Computed values

Crystal & Space group & System & Functional & Result & measured \\
\hline
Sr$_{4}$PbTe$_{5}$ & I4/m & - & MACE-MPA-0 (machine-learned potential) & cell volume per atom 37.4 A^3/atom & - \\
face-centered cubic Pt & - & +1% biaxial strain in (110), no Poisson relaxation & HSE06 & computed band gap 0.00 eV & unstrained Pt (Fm-3m): band gap = 0 eV (a metal, no gap) \\